DFT-HSE06 predicts that Ba1 H2 Mg1 N2 (I4/mcm, #140) has a volume of 12 Å³/atom.
DFT-r2SCAN gives CaFeO2 (P4/mmm) a volume of 12 Å³/atom. Measurements on it find a volume of 12.69 Å³/atom (diffraction).
DFT-PBE gives Na2AuAs (Cmcm) a volume of 23 Å³/atom.
DFT-PBE predicts that Ge2 Mg1 Pr2 (P4/mbm, #127) has a volume of 25 Å³/atom. As measured, it has a volume of 24.42 Å³/atom (diffraction).
DFT-HSE06 predicts that Al1 Na3 P2 (Ibam, #72) has a volume of 22 Å³/atom. When it is measured, the volume is 22.63 Å³/atom (diffraction).
r²SCAN+rVV10 predicts that Cs2Na2HfTe4 (C222) has a volume of 42 Å³/atom.
DFT-r2SCAN predicts that Mn3O4 (I41/amd) has a volume of 11 Å³/atom. In experiments on Mn3O4 (I41/amd), the volume is 11.21 Å³/atom (diffraction).
r²SCANh predicts that K3 Rh1 (Fm3̄m, #225) has a volume of 32 Å³/atom.
DFT-r2SCAN predicts that F1 O7 Ta3 (Imm2, #44) has a volume of 12 Å³/atom.
r²SCANh predicts that K1 Li1 Lu2 O4 (Amm2, #38) has a volume of 14 Å³/atom.
DFT-r2SCAN gives Cs2ClF (P4/mmm) a volume of 36 Å³/atom.
r²SCAN+U predicts that Bi1 Na1 O6 V2 (I4mm, #107) has a volume of 13 Å³/atom.
DFT-r2SCAN predicts that In2 Li1 (F4̄3m, #216) has a volume of 25 Å³/atom.
DFT-PBE gives F4 Lu1 Na1 (I4₁/a, #88) a volume of 13 Å³/atom.
r²SCAN+U gives Co1 Cu1 F7 Rb1 (Pc, #7) a volume of 14 Å³/atom.
DFT-r2SCAN gives Tl4WO5 (Cc) a volume of 24 Å³/atom.